{"formula": "YSc5WO12", "sg": "P1, no. 1", "xc": "r2SCAN+rVV10", "cell volume per atom [A^3/atom]": 12}
{"formula": "Li2InAlS2Se2", "sg": "P1, no. 1", "xc": "MACE-MPA-0 (machine-learned potential)", "cell volume per atom [A^3/atom]": 23}
{"formula": "zirconium(IV) telluride", "sg": "R-3m, no. 166", "case": "-1.2% uniaxial strain along [11-20]", "xc": "vdW-DF3-opt2", "cell volume per atom [A^3/atom]": 31}
{"formula": "MnIr7", "sg": "Fm-3m, no. 225", "xc": "r²SCAN", "remark": "not the ground state", "cell volume per atom [A^3/atom]": 14}
{"formula": "Y3ScHf4Ag4", "sg": "Cm, no. 8", "xc": "PET-MAD-S 1.6 (machine-learned potential)", "cell volume per atom [A^3/atom]": 23}
{"formula": "Y2ZnNi3", "sg": "R-3m, no. 166", "xc": "MS1", "cell volume per atom [A^3/atom]": 16}
{"formula": "SrCuBiSe3", "sg": "P21/m, no. 11", "xc": "GGA-PBEsol", "cell volume per atom [A^3/atom]": 26}
{"formula": "HfTeH2", "sg": "R3m, no. 160", "xc": "r²SCAN", "cell volume per atom [A^3/atom]": 14}
{"formula": "Pd2AuZn3", "sg": "P4/mmm, no. 123", "case": "at 5 GPa", "xc": "LAK", "cell volume per atom [A^3/atom]": 15}
{"formula": "ZrTiSe2Te2", "sg": "P3m1, no. 156", "xc": "vdW-DF2", "cell volume per atom [A^3/atom]": 30}
{"formula": "HgZn4STe4", "sg": "I-4, no. 82", "xc": "LDA+U", "cell volume per atom [A^3/atom]": 26}
{"formula": "chalcopyrite copper thiogallate", "case": "-2% uniaxial strain along [110]", "xc": "HSE", "cell volume per atom [A^3/atom]": 19, "experiment": "unstrained CuGaS2 (I-42d): volume 18.75 Å³/atom (diffraction)"}